First-principles data

Formula & Symmetry & Method & Result & observed \\
\hline
rhombohedral CeNdN2 & R-3m, no. 166 & r²SCAN & volume per atom 17 A^3/atom & - \\
trigonal GeSb4Se7 & P-3m1, no. 164 & r2SCAN shifted to the HSE06 gap with spin–orbit coupling & long-wavelength index of refraction 5.19; ε∞ 27.0; refractive index at 589 nm 5.56; birefringence Δn at long wavelengths 0.433; double refraction for 589 nm light 0.884; direct absorption onset at α = 1 μm⁻¹ 0.60 eV & - \\
Y4Rh3Au & P4/mmm & r²SCAN & interband ε2 at 0.5 eV 59; interband ε2 at 0.75 eV 40; interband ε2 at 1 eV 31; interband ε2 at 1.25 eV 19; interband ε2 at 1.5 eV 15; interband ε2 at 2 eV 7.6 & - \\
monoclinic Sc2VO5 & C2, no. 5 & r2SCAN+U & average atomic basin volume of scandium from Bader analysis 8.5 Å3; average atomic basin volume of vanadium from Bader analysis 7.3 Å3; average atomic basin volume of oxygen from Bader analysis 12.8 Å3 & - \\
monoclinic CuAu3Al & C2/m, no. 12 & r²SCAN & absorption cross section per unit volume of a small sphere in water from 400 to 700 nm 25 μm²/μm³; absorption cross section per unit volume of a small sphere in water from 700 to 1350 nm 2.5 μm²/μm³ & - \\
orthorhombic TaMo2Si6 & C222, no. 21 & r²SCAN & electronic density of states at the Fermi level N(EF) 0.25 per eV per atom & - \\
orthorhombic LiEuPSe4 & Ama2, no. 40 & HSE & calculated Eg^dir 1.37 eV & band gap 2.0 eV \\
monoclinic Sc4GeTe2Se & P2/m, no. 10 & r²SCAN & average Bader charge of Sc 1.58 e; average Bader charge of Ge -2.05 e; average Bader charge of Te -1.35 e; average Bader charge of Se -1.56 e & - \\
tetragonal LaAu2In2 & P4/nmm, no. 129 & r²SCAN & ΔEf -0.7 eV/atom & - \\
tetragonal Mg6MnVO8 & P4/mmm, no. 123 & r2SCAN+U & size of the V NMR quadrupolar coupling CQ 0.616 MHz; highest nuclear quadrupole resonance frequency of vanadium 0.119 MHz & - \\
monoclinic La4RhIr2 & C2/m, no. 12 & r²SCAN & C46 -4.9 GPa & - \\
HfRh8 & I4/mmm & r²SCAN & average Bader charge of Hf 1.79 e; average Bader charge of Rh -0.22 e & - \\
monoclinic CsAgYBr6 & C2, no. 5 & HSE & calculated band-gap energy 1.2 eV & - \\
monoclinic Sr2Ir2Ge2B & C2/m, no. 12 & r²SCAN & size of the Ge NMR quadrupolar coupling CQ 50.5 MHz; highest nuclear quadrupole resonance frequency of germanium 8.31 MHz; electric field gradient Vzz at B -2.70 ×10²¹ V/m²; B quadrupolar asymmetry parameter ηQ 0.18; size of the B NMR quadrupolar coupling CQ 2.65 MHz; highest nuclear quadrupole resonance frequency of boron 1.33 MHz & - \\
monoclinic Rb2AgU3S8 & Cm, no. 8 & r2SCAN+rVV10 & electron effective mass along a 0.55 mₑ; electron effective mass along the b axis 2.2 mₑ & - \\
orthorhombic AgCoF4 & Cmmm, no. 65 & r2SCAN+U & density of states effective mass for electrons 9.8 mₑ; Nc at room temperature 7.7e+20 cm⁻³; gap to the next-higher conduction band in the same spin channel 0.36 eV; mh* 3.4 mₑ; hole DOS effective mass 3.5 mₑ; Nv at room temperature 1.6e+20 cm⁻³ & - \\